Simulation summary

Q: What does DFT-r2SCAN give for Pd₃IrPt₂Ge₃ in Pm (biaxially strained by +3% in the (010) plane)?
A: The calculated electronic band gap is 0.00 eV.

Q: What does PBE0 give for HfZrSe₄ in P4̄m2?
A: The calculated electronic band gap is 1.71 eV.

Task: estimate the DFT-PBEsol result for Sc₂InN₃ in Immm.
Answer: calculated electronic band gap 1.07 eV

Q: What does DFT (LDA) give for Pb₂SeTe in Pmc2₁ (biaxially strained by +3% in the (100) plane)?
A: The calculated electronic band gap is 0.32 eV.
As measured, unstrained PbSe0.5Te0.5 (alloy, Fm-3m) has a band gap of 0.3 eV (300 K, optical gap).

Task: estimate the PBE0@PBE result for Na3Y3Se5S in Cm (at 2 GPa).
Answer: calculated electronic band gap 3.49 eV

Q: What does GLLB-SC give for GaAlSb₂ in P4̄m2 (at 4 gigapascals)?
A: The calculated electronic band gap is 0.93 eV.

Q: What does DFT-PBE give for CoPdGeSi in Pmm2 (keeping the CoNiGeSi lattice)?
A: The calculated electronic band gap is 0.00 eV.

Task: estimate the r2SCAN+rVV10 result for W₂Mo₂Te₅SSe₂ in Cm (biaxially strained by -1.2% in the (100) plane).
Answer: calculated electronic band gap 0.88 eV